Simulation summary

L12 Fe3Ga in Pm-3m was studied in r²SCAN+rVV10, where its net spin moment equals 1.8 Bohr magnetons per atom.

Within DFT-r2SCAN, Co3Ga2Ge in Cmmm (spins ferromagnetic) is found to have a net spin moment of 0.3 Bohr magnetons per atom.

DyCsSe2 in R-3m was studied in PBEsol+U+SOC, where its net spin moment equals 1.2 Bohr magnetons per atom.

U2Ni3Al in P63/mmc was studied in DFT-PBEsol, where its net spin moment equals 0.3 Bohr magnetons per atom.

ScMnGe in P4/nmm was studied in DFT-r2SCAN, where its net spin moment equals 1.2 Bohr magnetons per atom.

Within OFR2, PtCoNi2Al4 in Amm2 is found to have a net spin moment of 0.1 Bohr magnetons per atom.

Within PBEsol+SOC, MoMnIr2 in P4/mmm is found to have a net spin moment of 0.3 Bohr magnetons per atom.

RuNi5Cu2 in P-6m2 (at 10 GPa) was studied in DFT-r2SCAN, where its net spin moment equals 0.5 Bohr magnetons per atom.

Ba4TiRuO8 in Cmmm (-1.5% uniaxial strain along [010]) was studied in DFT-HSE06, where its net spin moment equals 0.1 Bohr magnetons per atom.

Within AM05+SOC, NbRuCoGa in F-43m (on the lattice of NbRuCoAl) is found to have a net spin moment of 0.2 Bohr magnetons per atom.

Cu2Cr3TaS8 in R-3m (spins 120° order) was studied in DFT-r2SCAN, where its net spin moment equals 0.0 Bohr magnetons per atom.

Within SCAN, C10H24N2NiO6 in C2 (at 3 GPa) is found to have a net spin moment of 0.0 Bohr magnetons per atom.

CrPt2Cd in P4/mmm (+2.4% uniaxial strain along [110]) was studied in TASK, where its net spin moment equals 0.0 Bohr magnetons per atom.

copper(II) metasilicate (CuSiO3) in Pmma (-2.4% biaxial strain in the (001) plane) was studied in PBEsol+D3(BJ) (remark: not the ground state), where its net spin moment equals 0.2 Bohr magnetons per atom.

Within WC, BaVCoP2 in I-4m2 (at 3 GPa) is found to have a net spin moment of 0.1 Bohr magnetons per atom.

Ni8Zn in I4/mmm (-2% uniaxial strain along [110]) was studied in DFT-HSE06, where its net spin moment equals 0.6 Bohr magnetons per atom.

Within DFT-r2SCAN, PtCo3Ge2 in P-6m2 is found to have a net spin moment of 0.6 Bohr magnetons per atom.

Ca2CrO3Br in P4/nmm was studied in HISS (remark: not the ground state), where its net spin moment equals 0.4 Bohr magnetons per atom.

Mn2Co3Ga in P-3m1 was studied in DFT-PBEsol, where its net spin moment equals 1.3 Bohr magnetons per atom.

IrRuO3 in Pm-3m was studied in DFT-r2SCAN (remark: doubtful: two programs disagree under PBEsol), where its net spin moment equals 1.0 Bohr magnetons per atom.

Within DFT-r2SCAN, Ti2FePd9 in P4/mmm is found to have a net spin moment of 0.4 Bohr magnetons per atom.

Within TASK, lanthanum orthoferrite (LaFeO3) in Imma is found to have a net spin moment of 0.0 Bohr magnetons per atom. In the lab, LaFeO3 (orthorhombic perovskite, Pnma) shows a saturation moment per atom of 0.0088 μB (single crystal, in a saturating field, weak ferromagnetic moment of canted antiferromagnet).

NiPd4In in Cmmm (at 3 GPa) was studied in DFT-PBEsol, where its net spin moment equals 0.1 Bohr magnetons per atom.

Within optB88-vdW, fct CoPt is found to have a net spin moment of 1.1 Bohr magnetons per atom. As measured, CoPt (P4/mmm) has a net moment of 1.2 μB/atom.

Within HSEsol, Heusler MnCo2Sn is found to have a net spin moment of 1.5 Bohr magnetons per atom. Measurements on MnCo2Sn (Fm-3m) find a saturation moment per atom of 1.27 μB (saturation magnetisation).

Within EV93, Fe8Ag in I4/mmm is found to have a net spin moment of 2.3 Bohr magnetons per atom.

Eu2STe in P4/mmm was studied in DFT-HSE06, where its net spin moment equals 3.5 Bohr magnetons per atom.

Within PBEsol+SOC, NiNa2CuO4 in P2/m is found to have a net spin moment of 0.3 Bohr magnetons per atom.

CeSn in I41/amd was studied in HSE03 (remark: doubtful: the run may have ended in a false, metastable or unconverged electronic or spin state), where its net spin moment equals 0.6 Bohr magnetons per atom.

Within DFT-r2SCAN, Pd2Pt2Ni7 in C2/m is found to have a net spin moment of 0.6 Bohr magnetons per atom.

Mo4GaTe4Se4 in F-43m was studied in TM (remark: doubtful: the smearing may have much effect on the result), where its net spin moment equals 0.1 Bohr magnetons per atom.

Within DFT-PBEsol, TiMnPt2 in P4/mmm is found to have a net spin moment of 0.7 Bohr magnetons per atom.